Calculated properties

## Ba2SrTi3O9 (P-3m1)
rigid-ion Morse (force field) results
compression modulus: 164 GPa

## wurtzite CdTe
DFT-PBEsol results
compression modulus: 42 GPa
measured: CdTe (F-43m): bulk modulus 43.7 GPa